Computed values

DFT-PBEsol predicts that ordered In0.5Al0.5P0.75As0.25 (Pm) has a mean atomic volume of 23.4 Å^3/atom. DFT-PBEsol predicts that PbCl2 (Fm-3m) (uniaxially strained by +3% along [110]) has a strain energy per atom of 2.172 meV per atom and a uniaxial normal stress (compression negative) of 0.857 GPa. r²SCAN+rVV10 gives ordered FeS0.25Te0.75 (I4mm) (at 12 GPa) a net magnetization of 1.06 μ_B/atom. DFT-r2SCAN gives PrLaCl6 (P-6) ((0001) in-plane biaxial strain of +1.6%) a largest atomic spin magnetic moment of 1.855 Bohr magnetons. MACE-MPA-0 (machine-learned potential) gives a sheet of ScSbSe2Te (+1% biaxial strain in its plane) a strain energy per atom of 1.523 meV per atom and an average in-plane stress (tensile positive) of 0.836 N/m. DFT-PBEsol gives ordered Mg0.2Cd0.2Hg0.6Te (Imm2) a mean atomic volume of 34.2 Å^3/atom. DFT-PBEsol predicts that Ba2SiVS6 (P-3m1) (cell parameters taken from Ba2TiVS6) has a net magnetization of 0.10 μ_B/atom. r²SCAN+rVV10 predicts that Se (Pbam) (remark: doubtful: it relaxed to a cell whose proportions differ from the given one's by over 8%) has a mean atomic volume of 24.7 Å^3/atom. In the lab, Se (P21/c) shows a volume of 29.81 Å³/atom (299 K, diffraction). DFT-r2SCAN gives V7Ta3Ge6 (P-62m) ((10-10) in-plane biaxial strain of +4.5%) a mean density of states in a window of roughly ±0.4 eV centred on EF of 0.682 states/eV per atom. DFT (LDA) gives Ni3Y (Pm-3m) a ΔHf of -0.25 eV atom⁻¹. SevenNet-l3i5 (machine-learned potential) predicts that PtSi (P6_3mc) (remark: doubtful: it relaxed to a cell whose proportions differ from the given one's by over 8%) has a ΔE (vs. Pnma phase) of 259.0 meV per atom. RPBE predicts that a sheet of GeBi2S2Te2 (remark: doubtful) has a CBM depth below vacuum of 5.01 eV.